Q: What does PBEsol give for NPY2 in R-3m, #166 (-1.6% [1-100] uniaxial strain)?
A: The calculated VBM–CBM gap is 0.0 eV.

Q: What does HSE06 give for In5GaN6 in P3m1 (-1% uniaxial strain along [0001])?
A: The calculated VBM–CBM gap is 0.8 eV.

Q: What does HSE06@PBE give for LaYAl2O6 in P4/mmm?
A: The calculated VBM–CBM gap is 4.9 eV.

Task: estimate the r2SCAN0 result for ordered In0.5Ga0.5Sb in P3m1, #156 (remark: doubtful: the run may have ended in a false, metastable or unconverged electronic or spin state).
Answer: calculated VBM–CBM gap 0.3 eV
Experimentally, In0.5Ga0.5Sb (alloy, F-43m) has a band gap of 0.34 eV.

Task: estimate the PBEsol result for C2N3Nb4Zr in R3m, #160.
Answer: calculated VBM–CBM gap 0.0 eV

Task: estimate the PBE+U result for ordered Mg0.5Zn0.5O in P-6m2, #187 (under biaxial strain of -2.25% in the (10-10) plane).
Answer: calculated VBM–CBM gap 1.8 eV
As measured, Mg0.5Zn0.5O (alloy) has a band gap of 4.5 eV (film, metastable solid solution).

Task: estimate the HSE06 result for HgPbTe2 in R-3m, #166.
Answer: calculated VBM–CBM gap 0.0 eV

Q: What does PBE0@PBE give for Ba2BiTaO6 in R-3 (-1% biaxial strain in the (0001) plane)?
A: The calculated VBM–CBM gap is 4.5 eV.
When Ba2BiTaO6 (R-3) is measured, the band gap is 3.2 eV (film, 40 nm, optical absorption).

Q: What does rSCAN give for HfO9Pb3SnZr in Pm, #6 (+1% [100] uniaxial strain)?
A: The calculated VBM–CBM gap is 3.2 eV.

Q: What does PBEsol give for CrN3TiZr in Imm2, #44?
A: The calculated VBM–CBM gap is 0.0 eV.

Task: estimate the r²SCAN result for ordered W0.25Mo0.75Se2 in Pmm2, #25.
Answer: calculated VBM–CBM gap 1.0 eV

Q: What does PBEsol0 give for TiO2 in P3121 (at 5 GPa)?
A: The calculated VBM–CBM gap is 5.9 eV.
Experimentally, TiO2 (anatase, I41/amd) at ambient pressure has a band gap of 3.2 eV.

Q: What does PBE+D3(BJ) give for rhombohedral bismuth selenide (remark: doubtful: the gap is so narrow that the bands may be crossed or inverted)?
A: The calculated VBM–CBM gap is 0.1 eV.
Measurements on it find a band gap of 0.27 eV (tetradymite, 298 K).

Q: What does TPSS give for AlScO3 in P3m1 (at 4.5 GPa)?
A: The calculated VBM–CBM gap is 4.1 eV.

Task: estimate the PBEsol result for SSe7Sn2Zr2 in P3m1, #156 (lattice parameters set to Sn2Pt2SSe7 values).
Answer: calculated VBM–CBM gap 0.0 eV

Q: What does PBE give for ScHf2TaO8 in I-4?
A: The calculated VBM–CBM gap is 3.7 eV.

Task: estimate the HSE06 result for CaB6 in Pm-3m (+2.4% biaxial strain in the (110) plane, other dimensions held) (remark: doubtful: the step to a band edge, which was taken from another method's bands, may not hold here).
Answer: calculated VBM–CBM gap 0.5 eV
As measured, unstrained CaB6 (Pm-3m) has a band gap of 1.0 eV.

Task: estimate the PBE+D3(BJ) result for Sn4S5Se3 in Cm (-3% uniaxial strain along [010]).
Answer: calculated VBM–CBM gap 0.5 eV
As measured, unstrained SnS1.25Se0.75 (alloy, P-3m1) has an optical gap of 1.71 eV (300 K, piezoreflectance).

Task: estimate the GW (G0W0 from PBE) result for rocksalt lead telluride in Fm-3m, #225 (at a pressure of 1.5 GPa).
Answer: calculated VBM–CBM gap 0.8 eV
When PbTe (rock salt, Fm-3m) at ambient pressure is measured, the band gap is 0.19 eV (4 K, earlier experiment).

Task: estimate the optB88-vdW result for LiAuO in Fddd (-2.25% uniaxial strain along [100]) (remark: doubtful: it relaxed to a cell whose proportions differ from the given one's by over 8%).
Answer: calculated VBM–CBM gap 0.6 eV

Q: What does LDA give for NiCu in P-6m2 (-3% biaxial strain in the (0001) plane) (remark: doubtful)?
A: The calculated VBM–CBM gap is 0.0 eV.

Q: What does PBEsol+D3(BJ) give for neighborite (sodium magnesium fluoride) (under biaxial strain of +1.5% in the (001) plane)?
A: The calculated VBM–CBM gap is 6.8 eV.

Task: estimate the HSE06@PBE result for wurtzite zinc sulfide.
Answer: calculated VBM–CBM gap 3.5 eV
In experiments on it, the band gap is 3.91 eV (2H, 2 K, gap at Gamma).

Q: What does LDA give for AlBNP in P-6m2 (+2% uniaxial strain along [11-20]) (remark: doubtful: the gap is so narrow that the bands may be crossed or inverted)?
A: The calculated VBM–CBM gap is 0.1 eV.